Simulation summary

formula, space group, system, theory, result, expt.
Ti₂Co₃Ni₂Al₃, P4mm, at 2 gigapascals, PBEsol, unit-cell parameter a 2.830 Å; lattice parameter c 14.81 Å; density ρ 6.592 g/cm³; average nearest-neighbor distance 2.474 Å; shortest center-to-vertex distance in the Ni coordination polyhedron 2.462 Å; largest Ni–ligand distance in the first coordination shell 2.867 Å, -
HfMn₂Ga₅, I4/mmm, in the ferromagnetic phase, r2SCAN, unit-cell parameter a 3.940 Å; lattice parameter c 15.74 Å; density ρ 8.660 g/cm³; average nearest-neighbor distance 2.631 Å, -
FePt₃Ni₁₂, P4/mmm, -, PBEsol, unit-cell parameter a 3.575 Å; lattice parameter c 14.27 Å; density ρ 12.25 g/cm³; average nearest-neighbor distance 2.499 Å, -
Ba₂Al₂O₅, P4/mmm, -, HSE06, unit-cell parameter a 3.827 Å; lattice parameter c 8.126 Å; density ρ 5.701 g/cm³; average nearest-neighbor distance 2.066 Å; shortest center-to-vertex distance in the Ba coordination polyhedron 2.705 Å; largest Ba–ligand distance in the first coordination shell 2.879 Å, -
Sn₃Te₄, R3̄m, +0.75% equibiaxial strain in (0001), r2SCAN+rVV10, unit-cell parameter a 4.229 Å; lattice parameter c 44.98 Å; density ρ 6.198 g/cm³; average nearest-neighbor distance 2.947 Å; shortest center-to-vertex distance in the Te coordination polyhedron 2.920 Å; largest Te–ligand distance in the first coordination shell 2.983 Å, -
VAg₈, I4/mmm, spin polarisation off, PBEsol, unit-cell parameter a 8.709 Å; lattice parameter c 3.877 Å; density ρ 10.32 g/cm³; average nearest-neighbor distance 2.798 Å, -
Nb2ZrSeTe5, P3m1, +1.2% biaxial strain in the (0001) plane, r2SCAN+D3(BJ), unit-cell parameter a 3.777 Å; lattice parameter c 19.98 Å; density ρ 6.688 g/cm³; average nearest-neighbor distance 2.796 Å; shortest center-to-vertex distance in the Nb coordination polyhedron 2.639 Å; largest Nb–ligand distance in the first coordination shell 2.830 Å, -
Ti₁₂HfIn₃, Imm2, at 3 gigapascals, r2SCAN, unit-cell parameter a 5.906 Å; unit cell dimension b 9.478 Å; lattice parameter c 10.15 Å; density ρ 6.414 g/cm³; average nearest-neighbor distance 2.892 Å; shortest center-to-vertex distance in the Hf coordination polyhedron 2.912 Å, -
PbCd₃S₃Se, R3m, at 4 gigapascals, HSE06, unit-cell parameter a 4.144 Å; lattice parameter c 43.16 Å; density ρ 5.586 g/cm³; average nearest-neighbor distance 2.548 Å; shortest center-to-vertex distance in the Cd coordination polyhedron 2.503 Å; largest Cd–ligand distance in the first coordination shell 2.589 Å, -
Ni₂CuSn, Fm3̄m, -, r2SCAN, unit-cell parameter a 5.922 Å; density ρ 9.583 g/cm³; average nearest-neighbor distance 2.564 Å; d_min(Sn–any atom) 2.564 Å, a = 5.934 Å (D0_3)
Ba3Y2MoO9, P-3m1, -, HSE06, unit-cell parameter a 6.019 Å; lattice parameter c 7.342 Å; density ρ 5.981 g/cm³; average nearest-neighbor distance 2.194 Å, -
NpAsS, P4/nmm, +0.5% equibiaxial strain in (001), PBEsol, unit-cell parameter a 3.816 Å; lattice parameter c 7.918 Å; density ρ 9.909 g/cm³; average nearest-neighbor distance 2.720 Å; shortest center-to-vertex distance in the S coordination polyhedron 2.731 Å; largest S–ligand distance in the first coordination shell 2.749 Å, "unstrained NpAsS (ZrSiS type, P4/nmm): a = 3.883, c = 8.344 Å"
NbW₄Mo₅, P4/mmm, "ε_[001] = -2%, uniaxial", r2SCAN, unit-cell parameter a 3.188 Å; lattice parameter c 15.56 Å; density ρ 13.73 g/cm³; average nearest-neighbor distance 2.732 Å; shortest center-to-vertex distance in the W coordination polyhedron 2.725 Å; largest W–ligand distance in the first coordination shell 2.742 Å, -
SnGe₅Se₅Te, P2/m, at 2 gigapascals, r2SCAN, unit-cell parameter a 6.965 Å; unit cell dimension b 4.025 Å; lattice parameter c 9.849 Å; density ρ 6.041 g/cm³; average nearest-neighbor distance 2.798 Å; shortest center-to-vertex distance in the Te coordination polyhedron 2.879 Å, -
IrSi, P2₁/c, +2.4% equibiaxial strain in (001), r2SCAN, unit-cell parameter a 4.715 Å; unit cell dimension b 4.646 Å; lattice parameter c 5.688 Å; density ρ 12.98 g/cm³; average nearest-neighbor distance 2.401 Å; shortest center-to-vertex distance in the Ir coordination polyhedron 2.401 Å, unstrained IrSi (Pnma): density 13.065 g/cm³ (X-ray)
Zr₂InSe₄, P2/m, -, r2SCAN, unit-cell parameter a 6.544 Å; unit cell dimension b 3.769 Å; lattice parameter c 8.123 Å; density ρ 5.085 g/cm³; average nearest-neighbor distance 2.779 Å; lattice angle β of the conventional cell 91.90 deg, -
TiCo₂IrSi₅, P3m1, -1% equibiaxial strain in (0001), r2SCAN, unit-cell parameter a 3.828 Å; lattice parameter c 9.823 Å; density ρ 6.639 g/cm³; average nearest-neighbor distance 2.328 Å; shortest center-to-vertex distance in the Ti coordination polyhedron 2.368 Å; largest Ti–ligand distance in the first coordination shell 2.725 Å, -
S, C2/c, at 2 gigapascals, HSE06+D3, unit-cell parameter a 12.32 Å; unit cell dimension b 9.997 Å; lattice parameter c 7.996 Å; density ρ 2.277 g/cm³; average nearest-neighbor distance 2.019 Å; shortest center-to-vertex distance in the S coordination polyhedron 2.008 Å, S (S7) at ambient pressure: density 2.09 g/cm³
Ir₃Fe₃Cu₂, Cmmm, -, PBEsol, unit-cell parameter a 7.099 Å; unit cell dimension b 7.531 Å; lattice parameter c 3.719 Å; density ρ 14.55 g/cm³; average nearest-neighbor distance 2.547 Å; shortest center-to-vertex distance in the Cu coordination polyhedron 2.572 Å, -
TbPtC2, Amm2, -2% uniaxial strain along [100], PBEsol, unit-cell parameter a 3.521 Å; unit cell dimension b 4.711 Å; lattice parameter c 6.433 Å; density ρ 11.77 g/cm³; average nearest-neighbor distance 1.879 Å; shortest center-to-vertex distance in the C coordination polyhedron 1.375 Å, -
Ca3Au2Zn2Sb4, P-3m1, +2.4% biaxial strain in the (0001) plane, r2SCAN, unit-cell parameter a 4.698 Å; lattice parameter c 15.27 Å; density ρ 6.438 g/cm³; average nearest-neighbor distance 2.892 Å; shortest center-to-vertex distance in the Sb coordination polyhedron 2.720 Å; largest Sb–ligand distance in the first coordination shell 2.788 Å, -
A15 Mo₃Si, Pm3̄n, -, r2SCAN, unit-cell parameter a 4.885 Å; density ρ 9.001 g/cm³; average nearest-neighbor distance 2.515 Å, "a = 4.888 Å (A15), density 8.97 g/cm³ (cubic, theoretical density)"
Mo₇Co₆, R3̄m, -, r2SCAN, unit-cell parameter a 4.763 Å; lattice parameter c 25.60 Å; density ρ 10.15 g/cm³; average nearest-neighbor distance 2.461 Å; shortest center-to-vertex distance in the Co coordination polyhedron 2.334 Å; largest Co–ligand distance in the first coordination shell 2.898 Å, -
BaCr₂GaO₈, P3̄, in the ferromagnetic phase, r2SCAN, unit-cell parameter a 5.155 Å; lattice parameter c 7.349 Å; density ρ 4.311 g/cm³; average nearest-neighbor distance 1.802 Å, -
Pd₂B, I4/mcm, -, PBEsol, unit-cell parameter a 5.361 Å; lattice parameter c 4.824 Å; density ρ 10.72 g/cm³; average nearest-neighbor distance 2.316 Å, "Pd2B (orthorhombic, Pnnm): density 9.93 g/cm³ (theoretical density from lattice)"
ordered Hg₀.₂Zn₀.₈S₀.₄Te₀.₆, R3m, -1% equibiaxial strain in (0001), r2SCAN, unit-cell parameter a 4.137 Å; lattice parameter c 52.05 Å; density ρ 5.869 g/cm³; average nearest-neighbor distance 2.480 Å; shortest center-to-vertex distance in the Hg coordination polyhedron 2.753 Å; largest Hg–ligand distance in the first coordination shell 2.768 Å, -
Co2AuSn4, R-3m, -, r2SCAN, unit-cell parameter a 4.159 Å; lattice parameter c 27.12 Å; density ρ 9.684 g/cm³; average nearest-neighbor distance 2.618 Å; shortest center-to-vertex distance in the Sn coordination polyhedron 2.588 Å; largest Sn–ligand distance in the first coordination shell 3.176 Å, -
SrCuO₆I, P3̄1c, -1% equibiaxial strain in (0001), r2SCAN, unit-cell parameter a 5.093 Å; lattice parameter c 10.85 Å; density ρ 5.097 g/cm³; average nearest-neighbor distance 1.959 Å; shortest center-to-vertex distance in the Sr coordination polyhedron 2.527 Å; largest Sr–ligand distance in the first coordination shell 2.527 Å, -
A15 Nb₃Ge, -, -, r2SCAN, unit-cell parameter a 5.145 Å; density ρ 8.569 g/cm³; average nearest-neighbor distance 2.648 Å; shortest center-to-vertex distance in the Ge coordination polyhedron 2.876 Å; largest Ge–ligand distance in the first coordination shell 2.876 Å, "a = 5.142 Å (A15, unirradiated, as-deposited, partially disordered), density 8.47 g/cm³ (β-W type, X-ray density)"
Ta₂W₃C₂N₃, Amm2, -3% equibiaxial strain in (010), r2SCAN, unit-cell parameter a 2.767 Å; unit cell dimension b 2.979 Å; lattice parameter c 24.59 Å; density ρ 16.05 g/cm³; average nearest-neighbor distance 2.153 Å; shortest center-to-vertex distance in the N coordination polyhedron 2.136 Å, -
InGaPSb, R3m, -, r2SCAN, unit-cell parameter a 4.241 Å; lattice parameter c 42.23 Å; density ρ 5.109 g/cm³; average nearest-neighbor distance 2.558 Å; shortest center-to-vertex distance in the Sb coordination polyhedron 2.654 Å; largest Sb–ligand distance in the first coordination shell 2.787 Å, -
C₈H₇BrO₂, P1̄, -2% equibiaxial strain in (001), r2SCAN+D3(BJ), unit-cell parameter a 6.935 Å; unit cell dimension b 7.498 Å; lattice parameter c 7.891 Å; density ρ 1.946 g/cm³; average nearest-neighbor distance 1.186 Å; shortest center-to-vertex distance in the C coordination polyhedron 1.080 Å, "C8H7BrO2 (P-1): a = 7.11, b = 7.747, c = 7.835 Å (single crystal, 173 K, single-crystal X-ray diffraction, on the paper's own axes)"